First-principles data

Compound	Symmetry	Case	expt.	Functional	Result
B2 MgAg	-	+1.5% biaxial strain in the (001) plane	-	r²SCAN	DOS within ~0.2 eV of EF 0.264 states/eV per atom; mean carrier speed at the Fermi energy 13.17 10⁵ m/s; directionally averaged bare plasma frequency 8.614 eV; free-carrier plasma energy in the ab plane 8.639 eV; Drude ħω_p (c-axis component) 8.565 eV; direction-averaged ρλ 9.221 10⁻¹⁶ Ω m²
half-Heusler HfNiSn	F-43m	-	volume 18.77 Å³/atom (diffraction)	r²SCAN	volume 19 Å3/atom